Computed values

formula & space group & system & functional & remark & result & lab value \\
\hline
Ti$_{2}$CuAl & Pmmm & biaxial ε$_{∥}$ = -1.5%, (001) plane & r2SCAN meta-GGA & - & lattice constant a 2.827 Å; lattice constant b 3.883 Å; lattice constant c 10.75 Å; density 5.239 g/cm³; mean distance to the nearest neighbour 2.615 Å; shortest distance from Al to its first shell of neighbours 2.657 Å & - \\
NiAs-type baria & P6$_{3}$/mmc & biaxial ε$_{∥}$ = -1.6%, (11-20) plane & HSE06 hybrid DFT & - & lattice constant a 3.750 Å; lattice constant c 6.488 Å; density 6.349 g/cm³; mean distance to the nearest neighbour 2.690 Å; shortest distance from Ba to its first shell of neighbours 2.690 Å; longest distance from Ba to its first shell of neighbours 2.733 Å & unstrained BaO (rock salt, Fm-3m): density = 5.992 g/cm³ (298 K, X-ray density) \\
Au$_{2}$AgSn$_{6}$ & C2/m & - & r2SCAN meta-GGA & - & lattice constant a 12.85 Å; lattice constant b 4.214 Å; lattice constant c 9.760 Å; density 9.266 g/cm³; mean distance to the nearest neighbour 2.858 Å; β of the conventional cell 124.6 ° & - \\
YCo$_{2}$Si$_{2}$ & I4/mmm & - & r2SCAN meta-GGA & - & lattice constant a 3.853 Å; lattice constant c 9.718 Å; density 6.052 g/cm³; mean distance to the nearest neighbour 2.404 Å; shortest distance from Y to its first shell of neighbours 3.001 Å; longest distance from Y to its first shell of neighbours 3.101 Å & a = 3.888, c = 9.734 Å (powder, X-ray diffraction) \\
ScInS$_{2}$ & R3m & - & HSE06 hybrid DFT & - & lattice constant a 3.733 Å; lattice constant c 22.62 Å; density 4.086 g/cm³; mean distance to the nearest neighbour 2.723 Å; shortest distance from In to its first shell of neighbours 3.127 Å; longest distance from In to its first shell of neighbours 3.225 Å & - \\
6H hexagonal perovskite Ba$_{3}$SrTa$_{2}$O$_{9}$ & - & biaxial ε$_{∥}$ = +1.6%, (0001) plane & HSE06 hybrid DFT & - & lattice constant a 6.173 Å; lattice constant c 15.26 Å; density 6.629 g/cm³; mean distance to the nearest neighbour 2.144 Å; shortest distance from Ta to its first shell of neighbours 1.899 Å; longest distance from Ta to its first shell of neighbours 2.135 Å & unstrained Ba3SrTa2O9 (P63/m): a = 6.078, c = 15.336 Å (diffraction) \\
In$_{6}$GaBi & P4/mmm & - & r2SCAN meta-GGA & - & lattice constant a 4.852 Å; lattice constant c 8.933 Å; density 7.639 g/cm³; mean distance to the nearest neighbour 3.252 Å; shortest distance from Ga to its first shell of neighbours 3.205 Å; longest distance from Ga to its first shell of neighbours 3.431 Å & - \\
powellite (calcium molybdenum oxide) & - & under 8 GPa & HSE06 hybrid DFT & - & lattice constant a 5.122 Å; lattice constant c 11.06 Å; density 4.578 g/cm³; mean distance to the nearest neighbour 1.862 Å; shortest distance from O to its first shell of neighbours 1.759 Å; longest distance from O to its first shell of neighbours 1.759 Å & CaMoO4 (scheelite, I41/a) at ambient pressure: a = 5.227, c = 11.434 Å (303 K, X-ray powder diffraction); CaMoO4 (tetragonal, I41/a) at ambient pressure: density = 4.255 g/cm³ (X-ray density) \\
Ga$_{3}$BN$_{3}$As & Cm & under 9 GPa & r2SCAN meta-GGA & - & lattice constant a 11.98 Å; lattice constant b 3.106 Å; lattice constant c 5.644 Å; density 5.984 g/cm³; mean distance to the nearest neighbour 1.813 Å; mean distance from the As site to its first shell of neighbours 2.008 Å & - \\
Nb$_{2}$CrFe$_{3}$ & P6$_{3}$/mmc & uniaxial [0001] strain of +1.2% & DFT (PBEsol) & - & lattice constant a 4.778 Å; lattice constant c 7.713 Å; density 8.826 g/cm³; mean distance to the nearest neighbour 2.481 Å; shortest distance from Cr to its first shell of neighbours 2.393 Å; longest distance from Cr to its first shell of neighbours 2.393 Å & - \\
manganese(IV) oxide & Pnnm & - & DFT (PBEsol) & - & lattice constant a 4.336 Å; lattice constant b 4.412 Å; lattice constant c 2.832 Å; density 5.329 g/cm³; mean distance to the nearest neighbour 1.867 Å; shortest distance from Mn to its first shell of neighbours 1.867 Å & MnO2 (polianite, P42/mnm): density = 5.04 g/cm³ \\
Sc$_{6}$RuTe$_{2}$ & P-62m & - & r2SCAN meta-GGA & - & lattice constant a 7.741 Å; lattice constant c 3.849 Å; density 5.204 g/cm³; mean distance to the nearest neighbour 2.853 Å & a = 7.719 Å (polycrystal, 295 K, powder X-ray diffraction) \\
O1-nickel(IV) oxide & P-3m1 & uniaxial [1-100] strain of -0.8% & HSE06+D3 & - & lattice constant a 2.745 Å; density 4.993 g/cm³; mean distance to the nearest neighbour 1.841 Å; shortest distance from Ni to its first shell of neighbours 1.841 Å; longest distance from Ni to its first shell of neighbours 1.846 Å; mean transverse strain 0.246 % & - \\
Hg$_{2}$SeTe & I-42m & - & r2SCAN meta-GGA & - & lattice constant a 6.397 Å; lattice constant c 25.41 Å; density 7.764 g/cm³; mean distance to the nearest neighbour 2.720 Å & - \\
Ta$_{3}$O$_{8}$ & Pmma & uniaxial [010] strain of +0.75% & r2SCAN meta-GGA & - & lattice constant a 16.84 Å; lattice constant b 3.913 Å; lattice constant c 9.026 Å; density 7.494 g/cm³; mean distance to the nearest neighbour 1.953 Å; shortest distance from O to its first shell of neighbours 1.894 Å & Ta3O8 (Pmma): a = 16.702, b = 3.84, c = 8.929 Å (diffraction, on the paper's own axes) \\
cubic cobalt monogermanide & - & - & r2SCAN meta-GGA & - & lattice constant a 4.579 Å; density 9.104 g/cm³; mean distance to the nearest neighbour 2.356 Å; shortest distance from Ge to its first shell of neighbours 2.356 Å; longest distance from Ge to its first shell of neighbours 2.841 Å & a = 4.631 Å (cubic B20 (FeSi type), powder, earlier published value); CoGe (Ni3Sn4 type, C2/m): density = 8.24 g/cm³ (pycnometric) \\
InAl$_{2}$B$_{2}$Sb$_{4}$As & Imm2 & - & r2SCAN meta-GGA & - & lattice constant a 4.061 Å; lattice constant b 20.74 Å; lattice constant c 5.769 Å; density 5.142 g/cm³; mean distance to the nearest neighbour 2.374 Å & - \\
Co$_{5}$CuTi$_{6}$ & Cmmm & biaxial ε$_{∥}$ = -1%, (100) plane & DFT (PBEsol) & - & lattice constant a 4.214 Å; lattice constant b 12.38 Å; lattice constant c 5.879 Å; density 6.987 g/cm³; mean distance to the nearest neighbour 2.519 Å; shortest distance from Ti to its first shell of neighbours 2.507 Å & - \\
fluorite-type MgF2 & Fm-3m & - & r2SCAN meta-GGA & - & lattice constant a 4.904 Å; density 3.510 g/cm³; mean distance to the nearest neighbour 2.123 Å & MgF2 (sellaite, rutile type, P42/mnm): density = 3.177 g/cm³ (291 K, X-ray diffraction) \\
gamma-Ti3O5 & C2/c & - & r2SCAN meta-GGA & - & lattice constant a 10.11 Å; lattice constant b 5.041 Å; lattice constant c 7.211 Å; density 4.368 g/cm³; mean distance to the nearest neighbour 1.946 Å; β of the conventional cell 112.2 ° & a = 10.115, b = 5.074, c = 7.182 Å (on the paper's own axes), density = 4.35 g/cm³ (γ, monoclinic, X-ray density) \\
MnFe2Ni & P4/mmm & +0.8% biaxial strain in the (001) plane & DFT (PBEsol) & doubtful & lattice constant a 2.462 Å; lattice constant c 6.983 Å; density 8.840 g/cm³; mean distance to the nearest neighbour 2.452 Å; shortest distance from Fe to its first shell of neighbours 2.449 Å; longest distance from Fe to its first shell of neighbours 2.482 Å & - \\
Cd$_{2}$Y$_{3}$ & P4/mmm & under 6 GPa & r2SCAN meta-GGA & - & lattice constant a 3.599 Å; lattice constant c 19.49 Å; density 6.469 g/cm³; mean distance to the nearest neighbour 3.172 Å; mean distance from the Cd site to its 8 nearest neighbours 3.145 Å & - \\
SrZrSbAsO8 & Cm & - & HSE06 hybrid DFT & - & lattice constant a 8.662 Å; lattice constant b 5.793 Å; lattice constant c 7.616 Å; density 4.376 g/cm³; mean distance to the nearest neighbour 1.847 Å; β of the conventional cell 90.78 ° & - \\
YMnFeSi$_{2}$ & F222 & - & DFT (PBEsol) & - & lattice constant a 5.427 Å; lattice constant b 10.01 Å; lattice constant c 16.38 Å; density 5.733 g/cm³; mean distance to the nearest neighbour 2.425 Å; shortest distance from Fe to its first shell of neighbours 2.281 Å & - \\